DFT results

## LiCN (No. 62), (011) surface
r2SCAN+rVV10 results
remark: about 0.3 eV more on a face of like energy
depth of the conduction band minimum below the vacuum level in semilocal DFT: 2.10 eV
IE (semilocal DFT): 7.67 eV

## Sr$_{7}$Nb$_{6}$O$_{21}$ (No. 148)
r2SCAN meta-GGA results
B$_{0}$: 144 GPa

## ScIr$_{2}$In (No. 123)
r2SCAN meta-GGA results
B$_{0}$: 191 GPa

## Ga$_{5}$As$_{3}$Te$_{3}$ (No. 7)
r2SCAN meta-GGA results
ΔH$_{f}$: -0.41 eV atom⁻¹

## BiOS (No. 139), (103) surface
r2SCAN+rVV10 results
surface energy σ: 0.70 J/m²

## In$_{24}$PaV$_{7}$O$_{56}$ (No. 42)
r2SCAN meta-GGA results
volume: 12.2 Å3/atom

## AgHg2AlTe4 (I-42m), (001) surface
band alignment in G0W0 (on r2SCAN's bands) results
G₀W₀ ionization energy (IE) of the lowest-energy facet: 5.71 eV
EA (G0W0): 4.71 eV

## Ge$_{2}$Te$_{2}$Se (No. 36), (010) surface
r2SCAN+rVV10 results
electron work function: 4.70 eV

## MgFeGaO$_{4}$ (No. 74)
HSE06 hybrid DFT results
computed band-gap energy: 3.65 eV

## MnGa11Se30 (P1)
HSE06 hybrid DFT results
computed band-gap energy: 0.80 eV

## Li2CdTiO4 (I-42m)
HSE06 hybrid DFT results
computed minimum direct band gap: 5.34 eV

## Nb4Ni5Sn5 (I-4), (130) surface, no spin
r2SCAN meta-GGA results
surface energy σ: 1.91 J/m²

## Rb3AlO3 (C2/m)
r2SCAN meta-GGA results
net magnetic moment μ: 0.00 μ_B/atom

## alpha-PbO2-type SnO2 (Pbcn), ion: O, by: vacancy, directions: 1
a learned potential (on structures that it relaxed and DFT didn't) results
activation energy for oxygen migration by the vacancy mechanism along the most favourable path, from a machine-learned interatomic potential: 1.32 eV

## Li$_{2}$SiO$_{3}$ (No. 36)
r2SCAN+rVV10 results
net magnetic moment μ: 0.00 μ_B/atom

## alpha-Ga4GeO8 (C2/m)
HSE06 hybrid DFT results
volume: 10.9 Å3/atom
experiment: volume = 10.84 Å³/atom (diffraction)

## rutile GeO2 (P42/mnm)
r2SCAN meta-GGA results
volume: 9.3 Å3/atom
experiment: volume = 9.26 Å³/atom (diffraction)

## Y$_{4}$ScPd$_{2}$Cd (No. 140)
r2SCAN meta-GGA results
density ρ: 5.95 g/cc
cohesive energy: 4.27 eV atom⁻¹
density of states at the Fermi energy: 1.057 per eV per atom

## HfZr$_{3}$BN$_{3}$ (No. 221)
r2SCAN+rVV10 results
ΔH$_{f}$: -1.71 eV atom⁻¹

## BaAu$_{2}$Bi$_{4}$ (No. 136), (311) surface
r2SCAN+rVV10 results
surface energy σ: 0.55 J/m²

## chalcopyrite CuBSe$_{2}$
HSE06+D3 results
ΔH$_{f}$: -0.24 eV atom⁻¹

## Zr$_{2}$Ta$_{3}$Ge$_{4}$ (No. 62), (110) surface
r2SCAN meta-GGA results
electron work function: 4.04 eV

## C49 HfGe$_{2}$, (021) surface
the study of adsorption in HSE06 (starting from r2SCAN's structures) results
hydrogen adsorption energy calculated with the HSE06 hybrid functional: -0.13 eV
sulfur adsorption energy calculated with the HSE06 hybrid functional: -1.82 eV
E$_{ads}$(H) − E$_{ads}$(S) (HSE06): 1.69 eV

## Ta$_{3}$CoAl$_{2}$C (No. 227), (111) surface
r2SCAN meta-GGA results
r2SCAN energy change on adsorption of NH$_{3}$ without dissociation: -1.33 eV